## GaB3N4 (Imm2), 6 GPa
rev-vdW-DF2 results
volume: 9.3 Å^3/atom

## NiTiSi3 (Cmmm)
HSE06 results
volume: 14.0 Å^3/atom

## Cu3CaO4 (Cmmm)
r²SCAN results
volume: 12.0 Å^3/atom

## HfPo (P6_3/mmc)
r²SCAN results
volume: 25.4 Å^3/atom
experimental value: volume = 23.95 Å³/atom (diffraction)

## GeTiO3 (P4mm)
AM05 results
volume: 12.7 Å^3/atom

## Au5HfY4 (P4/mmm)
MACE-MPA-0 (machine-learned potential) results
volume: 22.8 Å^3/atom

## Ca4CdSn2 (R-3m)
r²SCAN results
volume: 31.5 Å^3/atom

## krypton (P6_3/mmc)
r²SCAN+rVV10 results
volume: 42.6 Å^3/atom

## PdInSn4 (P4/mmm)
PET-OMAD-S (machine-learned potential) results
volume: 25.8 Å^3/atom

## Hg2CdMgSe4 (R3m), ordered R3m structure with 30% unlike-atom pairs
HSE06 results
volume: 28.6 Å^3/atom

## MnMgRb2F6 (P4/mmm), (001) biaxial strain, ε = +1%
HSE06 results
remark: not the ground state
volume: 14.7 Å^3/atom

## In4Al3NAs6 (R3m)
r²SCAN results
volume: 24.1 Å^3/atom

## Ru3Ir (P3m1), -1.2% biaxial strain in the (0001) plane
PBEsol results
volume: 13.3 Å^3/atom

## MoZr2Si2 (P4/mbm)
PBEsol results
volume: 16.8 Å^3/atom

## U2Hf (P6/mmm)
HSE03 results
volume: 20.4 Å^3/atom

## Co8Ge (I4/mmm)
PET-OMat-S (machine-learned potential) results
volume: 11.1 Å^3/atom

## ScZrP4 (P6/mmm)
LDA results
volume: 15.7 Å^3/atom

## GaPdCa (P2_1/c)
r²SCAN+D3(BJ)-ATM results
volume: 20.4 Å^3/atom

## In2Cu2Au7 (Immm), (001) biaxial strain, ε = +3%
r²SCAN results
volume: 18.2 Å^3/atom

## CoV5Si2 (P-4m2)
r²SCAN results
volume: 12.3 Å^3/atom

## MoWSSe2Te (P3m1), (0001) biaxial strain, ε = -2%
BEEF-vdW results
volume: 21.9 Å^3/atom

## delta′-dititanium nitride
PBEsol results
volume: 12.3 Å^3/atom
experimental value: volume = 12.58 Å³/atom (diffraction)

## In2TeS4 (C2/m)
LDA results
volume: 23.9 Å^3/atom

## AlMoNb2 (P4/mmm)
MS1 results
volume: 16.7 Å^3/atom